Computed values

LDA on rescaled PBEsol geometries predicts that the cobalt disilicide (132) surface (structure: fluorite (C1), reconstruction: none, vicinal to: (111), terrace termination: full Si-Co-Si layer, edge termination: third lowest in PBEsol energy at mid-range μ, least coordinated atom: Co (CN 4), Si deficiency relative to bulk and terraces: 1 per period) (remark: not checked against measurements) has a work function of 4.80 eV.
RPBE//rev-vdW-DF2 predicts that the orthorhombic Rh2Si (011) surface in #62 (outer planes as cut: Si2/Si2/Rh2/Rh2 at depths of 0.0/1.0/1.1/2.1 Å, axes: 5.5 × 3.9 × 7.4 Å) (remark: not checked against measurements) has a work function of 4.66 eV.
optB88-vdW//rev-vdW-DF2 gives the orthorhombic iridium monosilicide (101) surface in #62 (outer planes as cut: Si/Si/Ir2/Ir at depths of 0.0/0.5/0.7/2.4 Å, axes: 5.6 × 3.3 × 6.3 Å) (remark: not checked against measurements) a work function of 5.26 eV. As measured, IrSi (Pnma) has a work function of 5.08 eV (photoemission in UHV).
RPBE//rev-vdW-DF2 predicts that the (211) surface of NiSi2 in Fm-3m (remark: not checked against measurements) has a work function of 4.73 eV. In the lab, NiSi2 (Fm-3m) shows a work function of 5.03 eV.
RPBE on rescaled PBEsol geometries gives the cubic nickel monoaluminide (210) surface in #221 (unreconstructed vicinal with (110) terraces, minimum-energy edge termination in PBEsol with chemical potentials halfway between their limits, least coordinated site 8-coordinate Al, 0.5 extra Al per repeat compared with bulk and terraces) (remark: not checked against measurements) a work function of 4.23 eV. Experiment gives NiAl (CsCl structure (B2), Pm-3m) a work function of 4.81 eV ((110) face, photoemission low-energy cutoff).
rev-vdW-DF2 gives the trigonal Ni2Al3 (0001) surface in #164 (outer planes as cut: Al/Ni/Al/Ni at depths of 0.0/1.0/1.7/2.4 Å, axes: 4.0 × 4.0 × 4.9 Å) (remark: not checked against measurements) a work function of 4.43 eV.
r2SCAN+rVV10 gives Cu(100) with Al in a quarter of its top layer (remark: the added element's arrangement is assumed) a work function of 4.65 eV.
RPBE on rescaled PBEsol geometries predicts that the (553) surface of TiN in Fm-3m (unreconstructed, vicinal to N-ended (111), second lowest-energy edge termination in PBEsol at midway chemical potentials, whose least coordinated atom is N with 2 neighbours, with 0.33 more N atoms per period than the crystal and its terraces would have) (remark: not checked against measurements) has a work function of 7.01 eV. As measured, TiN (Fm-3m) has a work function of 4.7 eV.
PBEsol gives the (734) surface of Mo in Im-3m (unreconstructed, vicinal to (211)) (remark: not checked against measurements) a work function of 4.22 eV. In the lab, Mo (bcc, Im-3m) shows a work function of 4.3 eV (approximate).
RPBE gives Ru(0001) with Bi in a quarter of its top layer (remark: the clean slab's structure differs between functionals; the added element's arrangement is assumed) a work function of 3.93 eV.
optB88-vdW//rev-vdW-DF2 predicts that the orthorhombic platinum monosilicide (001) surface in #62 (outer planes as cut: Pt/Si/Si/Pt at depths of 0.0/0.7/1.7/2.3 Å, axes: 5.7 × 3.6 × 6.0 Å) (remark: not checked against measurements) has a work function of 5.02 eV. Experiment gives PtSi (Pnma) a work function of 5.4 eV (approximate mid-value of reported values).
optB88-vdW//rev-vdW-DF2 gives the orthorhombic nickel monosilicide (010) surface in #62 (axes: 5.2 × 3.4 × 5.6 Å) (remark: not checked against measurements) a work function of 5.01 eV. Measurements on NiSi (Pnma) find a work function of 4.7 eV.